DFT results

Formula	Space group	System	Functional	Computed band gap [eV]	experiment
Al$_4$P$_3$As(11$\bar{2}$0)	P3m1	7.8 Å thick	HSE06	2.57	-
Ga$_6$NiLa$_2$(111)	Fm$\bar{3}$m	10.2 Å thick	HSE06	0.00	-
potassium tetrafluorozincate(100)	I4/mmm	10.2 Å thick	PBEsol	4.12	-
TaYN$_2$O(010)	Pmc2$_1$	10.9 Å thick	vdW-DF-C09	1.96	bulk TaYN2O (alloy, Pnma): band gap = 2.1 eV (diffuse reflectance)